compound & symmetry & case & measured & theory & result \\
\hline
ordered Hf$_{0.5}$Zr$_{0.5}$C & Pmmn & neutral vacancy on the C sublattice (VC) (next to 2 Hf and 4 Zr), pure-element reservoirs, 32-atom supercell & - & PET-OMAD-S (machine-learned potential) & energy of formation 1.34 eV \\
SnNb$_{2}$S$_{6}$ & C2/m & 2D sheet, 1L nanosheet & - & PBE+D3(BJ) & ΔE$_{f}$ -0.74 eV atom⁻¹ \\
ZrSn$_{3}$Se$_{7}$S & Cm & - & - & HSE & calculated energy gap 0.89 eV \\
In3Ga2AlP6 & P3m1 & neutral Al-on-In antisite (site 3 of 3), 36-atom cell, from the pure elements & - & GGA-PBE & energy of formation -0.92 eV \\
ordered Sn$_{0.75}$Ge$_{0.25}$O & I4mm & 2D sheet, 2L & - & rev-vdW-DF2 & cleavage energy 0.43 J m⁻² \\
VNbAs$_{2}$Br$_{2}$ & Cm & 2D sheet, 1L nanosheet & - & GGA-PBE & net spin moment 0.22 Bohr magnetons per atom \\
thortveitite-type YDS & - & - & volume 12.92 Å³/atom (280 K, diffraction) & GGA-PBE & cell volume per atom 13.3 A^3/atom \\
Hf$_{2}$CN & P4/mmm & (110)-oriented surface, 6.8 Å thick layer & - & GGA-PBEsol & near-Fermi-level density of states (DOS, window half-width ≈ 0.2 eV) 0.262 states/eV per atom \\